Calculated properties

| compound | space group | case | functional | remark | result | measured |
|---|---|---|---|---|---|---|
| Cd₃Ca | No. 221 | neutral cadmium self-interstitial, 32-atom supercell | DFT-PBEsol | - | density of electronic states g(E) within roughly 0.4 eV on either side of the Fermi level 0.498 states/eV per atom | - |
| Si₅C | No. 119 | - | DFT (LDA) | - | density of electronic states g(E) within roughly 0.4 eV on either side of the Fermi level 0.080 states/eV per atom | - |
| MoTiTe₄ | No. 187 | arsenic-on-tellurium substitution (next to 3 Ti), 1 in every 16 substituted | rev-vdW-DF2 | - | density of electronic states g(E) within roughly 0.4 eV on either side of the Fermi level 0.420 states/eV per atom | - |
| Cu₂ScN₂I | No. 187 | neutral copper-site vacancy, 24-atom supercell | DFT-PBEsol | - | density of electronic states g(E) within roughly 0.4 eV on either side of the Fermi level 0.704 states/eV per atom | - |
| GaSc₅ZrTe₂ | No. 38 | - | SCAN | - | density of electronic states g(E) within roughly 0.4 eV on either side of the Fermi level 0.830 states/eV per atom | - |
| TiHfSe₄ | No. 164 | - | DFT-PBEsol | - | density of electronic states g(E) within roughly 0.4 eV on either side of the Fermi level 0.272 states/eV per atom | - |
| Ti₂TaSi₃C₆ | No. 156 | nitrogen-on-carbon substitution (site 5 of 6), 16.7% N substitution | TPSS | doubtful | density of electronic states g(E) within roughly 0.4 eV on either side of the Fermi level 0.182 states/eV per atom | - |
| NbTi₂HfN₄ | No. 2 | - | DFT-r2SCAN | - | density of electronic states g(E) within roughly 0.4 eV on either side of the Fermi level 0.382 states/eV per atom | - |
| W | Im-3m | - | DFT-PBE | - | density of electronic states g(E) within roughly 0.4 eV on either side of the Fermi level 0.482 states/eV per atom; direction-averaged Drude plasma frequency 7.434 eV; direction-averaged resistivity scaling figure of merit (ρ0λ) 8.547 10⁻¹⁶ Ω m² | plasma energy 6.41 eV (Drude fit by eye to infrared optical constants); W (Im-3m): product of resistivity and mean free path 10.1 10⁻¹⁶ Ω m² (film, by Fuchs' model, Fuchs-Sondheimer fit of resistivity against thickness) |
| Nb₃Ti₂N₅ | No. 187 | hafnium-on-titanium substitution, 25% Hf substitution | DFT-PBE | - | density of electronic states g(E) within roughly 0.4 eV on either side of the Fermi level 0.421 states/eV per atom | - |
| Mo₂WTaSe₈ | No. 25 | neutral selenium-site vacancy (next to 2 Mo and 1 Ta), 24-atom supercell | optB88-vdW | - | density of electronic states g(E) within roughly 0.4 eV on either side of the Fermi level 0.222 states/eV per atom | - |
| K2WBr6 | Fm-3m | - | WC | doubtful | density of electronic states g(E) within roughly 0.4 eV on either side of the Fermi level 0.737 states/eV per atom | - |
| GeSi₂C₂Sn | No. 156 | - | DFT-PBEsol | - | density of electronic states g(E) within roughly 0.4 eV on either side of the Fermi level 0.120 states/eV per atom | - |
| HfZrCN | P4/mmm | neutral Zr vacancy, 32-atom cell | DFT-PBE | - | density of electronic states g(E) within roughly 0.4 eV on either side of the Fermi level 0.190 states/eV per atom | - |
| MoVS3Se | P3m1 | Bi substituting for V, 1 in 4 | PBE+D3(BJ) | - | density of electronic states g(E) within roughly 0.4 eV on either side of the Fermi level 0.354 states/eV per atom; total magnetic moment per cell 0.001 Bohr magnetons; maximum local spin moment 0.000 Bohr magnetons | - |
| ZrTaC2 | R-3m | neutral H interstitial, 28-atom cell | DFT-r2SCAN | - | density of electronic states g(E) within roughly 0.4 eV on either side of the Fermi level 0.258 states/eV per atom | - |
| Ge₅C₃ | No. 8 | - | GFN1-xTB (tight binding) | - | density of electronic states g(E) within roughly 0.4 eV on either side of the Fermi level 0.173 states/eV per atom | - |
| TiS₂ | No. 164 | neutral sulfur-site vacancy, 27-atom supercell | GFN1-xTB (tight binding) | doubtful: it relaxed to a cell whose proportions differ from the given one's by over 8% | density of electronic states g(E) within roughly 0.4 eV on either side of the Fermi level 0.650 states/eV per atom | - |
| Sn3CdSeTe3 | Pmmm | - | DFT-r2SCAN | - | density of electronic states g(E) within roughly 0.4 eV on either side of the Fermi level 0.136 states/eV per atom | - |
| Zr₃HfSi₈ | No. 21 | tungsten-on-zirconium substitution (next to 10 Si and 4 Zr), 11.1% W substitution | DFT-PBE | - | density of electronic states g(E) within roughly 0.4 eV on either side of the Fermi level 0.298 states/eV per atom | - |
| InGa2AsSb2 | P3m1 | Se substituting for Sb (next to 1 Ga and 3 In), 1 in 8 | DFT-r2SCAN | - | density of electronic states g(E) within roughly 0.4 eV on either side of the Fermi level 0.116 states/eV per atom | - |
| PdPt₃Si₄ | No. 6 | aluminum-on-silicon substitution (site 3 of 4), 1 in every 16 substituted | DFT-PBEsol | - | density of electronic states g(E) within roughly 0.4 eV on either side of the Fermi level 0.233 states/eV per atom | - |
| HfWS₄ | No. 74 | - | DFT-PBEsol | - | density of electronic states g(E) within roughly 0.4 eV on either side of the Fermi level 0.442 states/eV per atom | - |
| Mo2GaC MAX phase | P63/mmc | N substituting for C, 25% N | DFT-PBE | - | density of electronic states g(E) within roughly 0.4 eV on either side of the Fermi level 0.612 states/eV per atom | - |
| Mg₂AsH | No. 123 | selenium-on-arsenic substitution, 1 in every 8 substituted | SCAN | - | density of electronic states g(E) within roughly 0.4 eV on either side of the Fermi level 0.063 states/eV per atom | - |
| rock-salt GeC | Fm-3m | - | GFN1-xTB (tight binding) | - | density of electronic states g(E) within roughly 0.4 eV on either side of the Fermi level 0.405 states/eV per atom | - |
| Zr₂Hf₄C₃N₃ | No. 8 | neutral nitrogen-site vacancy (site 3 of 3), 24-atom supercell | DFT-PBE | - | density of electronic states g(E) within roughly 0.4 eV on either side of the Fermi level 0.242 states/eV per atom | - |
| MoTaS₄ | No. 187 | bromine-on-sulfur substitution (next to 3 Ta), 1 in every 16 substituted | DFT (LDA) | - | density of electronic states g(E) within roughly 0.4 eV on either side of the Fermi level 0.247 states/eV per atom | - |
| Ta5As4 | I4/m | - | revPBE | - | density of electronic states g(E) within roughly 0.4 eV on either side of the Fermi level 0.354 states/eV per atom | - |
| TiWSe₄ | - | sheet | DFT-PBE | - | density of electronic states g(E) within roughly 0.4 eV on either side of the Fermi level 0.561 states/eV per atom | - |
| HfTa2Ge6 | C222 | neutral Ge vacancy (next to 5 Ge, 3 Hf and 2 Ta), 36-atom cell | LAK | - | density of electronic states g(E) within roughly 0.4 eV on either side of the Fermi level 0.298 states/eV per atom | - |
| TiAs | No. 194 | neutral titanium-site vacancy, 32-atom supercell | DFT-PBEsol | - | density of electronic states g(E) within roughly 0.4 eV on either side of the Fermi level 0.543 states/eV per atom | - |